Formula, Space group, System, Functional, Remark, Result, measured
α-germanium selenide, -, "atomically thin sheet, 2 layers thick", r2SCAN, -, ionization potential 4.69 eV, "GeSe (orthorhombic layered, Pnma): ionisation energy = 5.48 eV (XPS)"
hcp Sc, P63/mmc, -, SCAN, -, density of states within about 0.2 eV of the Fermi level 1.825 states/eV per atom; mean Fermi velocity 2.540 10⁵ m/s, -
NaSr2LaTi4O12, "P-42m, No. 111", -, PBE, -, volume 12.0 Å³ per atom, -
rock-salt hafnium carbide, -, "(001) surface plane, 7.0 Å slab", PBE, -, surface energy 1.76 J/m², "HfC (phase not stated): mean surface energy = 1.825 J/m² (1773 K, multiphase equilibrium)"
Hf2ZrCN2, "P3m1, No. 156", "neutral missing hafnium atom (next to 3 C and 3 N), 24-atom cell, chemical potentials of the pure elements", r2SCAN, -, defect formation energy 4.47 eV, -
ScInN2, -, "film with its surfaces parallel to the (010) planes, film thickness ~8 Å, {110}-oriented with respect to the parent cubic axes", HSE06, -, ionization potential 4.54 eV, -
YMnAl, -, "film with its surfaces parallel to the (100) planes, ca. 10 Å thick, in the ordered crystal's own setting, outermost Al sites occupied by Pb", PBEsol, -, density of states within about 0.2 eV of the Fermi level 0.950 states/eV per atom; spin polarisation near the Fermi level -29.62 %; largest spin moment on one atom 2.700 μB, -
Ti2RuAl, "P4/mmm, No. 123", -, MACE-MPA-0 (machine-learned potential), -, shear modulus (Hill average) 47.23 GPa; Young's modulus (Hill average) 126.0 GPa; elastic constant C11 178.1 GPa; elastic constant C12 126.8 GPa; elastic constant C13 102.5 GPa; elastic constant C33 137.9 GPa, -
SnO2 (tin dioxide), "I-42d, No. 122", "(110) surface plane, 10.3 Å slab", r2SCAN, -, calculated band gap 2.13 eV, bulk SnO2 (phase not stated): band gap = 3.5 eV (before swift heavy ion irradiation)
Ga2Al3AsSb4, Cm, "neutral Sb vacancy (site 2 of 4), 30-atom cell, from the pure elements", PBEsol, doubtful, defect formation energy 2.72 eV, -
InGa2Sb3, "Cm, No. 8", "(010) surface plane, 6.7 Å slab", PBE, doubtful: the gap is so narrow that the bands may be crossed or inverted, calculated band gap 0.10 eV, -
orthorhombic magnesium germanium nitride, -, "(100) surface plane, 8.2 Å slab", PBEsol, -, mean distance to the nearest neighbour 1.850 Å; distance between the film's outermost nuclei 6.613 Å; shortest distance between two atoms 1.756 Å, -
graphite (carbon), "P63/mmc, No. 194", "neutral interstitial lithium, calculated in a cell of 48 atoms", rVV10, -, largest shift of a host atom 0.724 Å, -
Zr3N2, R-3c, "C substituting for N, 1 in 12", r2SCAN, -, lattice constant a 5.658 Å; lattice constant c 15.75 Å; mean distance from the doped site to its 6 nearest neighbours 2.306 Å; change in volume per atom 0.548 %, -
melilite-type Ba2ZnGe2O7, -, "antimony substituting for germanium, 1 of 4 replaced", MACE-MPA-0+D3(BJ) (machine-learned potential), -, substitution energy 2.21 eV, -
ZnSiO3 (zinc metasilicate), "Cm, No. 8", "neutral missing oxygen atom (site 4 of 6), calculated in a cell of 40 atoms", r2SCAN, doubtful: it relaxed to a cell whose proportions differ from the given one's by over 8%, calculated widest gap near the Fermi level 1.863 eV; calculated gap between filled and empty levels 1.863 eV, -
HgZnSe2, "P3m1, No. 156", "(11-20) surface plane, 8.3 Å slab", PBEsol, -, electron affinity 4.41 eV, -
Ga4AlAs4Sb, "Cm, No. 8", "(010) surface plane, 8.1 Å slab", PBEsol, -, mean distance to the nearest neighbour 2.457 Å; distance between the film's outermost nuclei 7.069 Å; shortest distance between two atoms 2.425 Å, -
GaAlO3, "R3c, No. 161", "neutral gallium-on-aluminum antisite, 40-atom cell, chemical potentials of the pure elements", PBEsol, -, defect formation energy 3.07 eV, -
Li3Bi (lithium bismuthide), "P63/mmc, No. 194", "(0001) surface plane, 12.8 Å slab", PBE+D3(BJ), -, ionization potential 2.73 eV, Li3Bi (Fm-3m): ionisation energy = 3.6 eV (photoemissive threshold)
BiSbSe2Te, "R3m, No. 160", -, PET-OMAD-S+D3(BJ) (machine-learned potential), -, volume 27.2 Å³ per atom, -
Sc2GaAlN4, "I-4, No. 82", "neutral missing gallium atom, calculated in a cell of 32 atoms", PBEsol, -, mean outward shift of the defect site's first shell of neighbours 0.432 Å; largest shift of a host atom 0.442 Å, -
TiW2CN2, P-6m2, -, r2SCAN+SOC, -, density of states within about 0.4 eV of the Fermi level 0.225 states/eV per atom, -
In4GaAlP6, "P1, No. 1", "magnesium substituting for indium (site 1 of 4), 1 of 16 replaced", PBEsol, -, calculated widest gap near the Fermi level 1.048 eV; calculated gap between filled and empty levels 0.000 eV, -
GeP3, R-3m, "(10-11) surface, 15.4 Å film", PBEsol, -, work function 4.47 eV, -
chalcopyrite copper gallium telluride, -, "antimony substituting for tellurium, 1 of 16 replaced", r2SCAN, -, lattice constant a 6.019 Å; lattice constant c 12.09 Å; mean distance from the doped site to its 4 nearest neighbours 2.570 Å; change in volume per atom 0.128 %, -
diamond-cubic Ge, Fd-3m, "(001) surface, 4.3 Å film, hydrogen-capped", PET-MAD-S 1.6 (machine-learned potential), -, surface energy relative to the bulk and H2 molecules 0.742 J/m², -
InGaAl4P6, P3m1, -, GFN1-xTB (tight binding), -, elastic constant C44 29.67 GPa; highest zone-centre vibration of the computed cell 407.0 cm⁻¹, -
roquesite (copper indium sulfide), -, "nickel substituting for copper, 1 of 8 replaced", PET-OMat-S (machine-learned potential), -, substitution energy 0.60 eV, -
β-magnesium chloride, -, -, LDA, -, calculated widest gap near the Fermi level 5.087 eV; calculated gap between filled and empty levels 5.087 eV, MgCl2 (R-3m): band gap = 9.2 eV
SnSi5, P3m1, "(11-20) surface, 4.0 Å film, hydrogen-capped", PBEsol, -, ionization potential 5.05 eV, -
6H-cadmium iodide, "P-3m1, No. 164", -, LDA, -, calculated smallest direct gap 2.083 eV, "CdI2 (P63mc): smallest direct gap = 3.8 eV (at an unstated temperature, by optical reflectivity, on a single crystal)"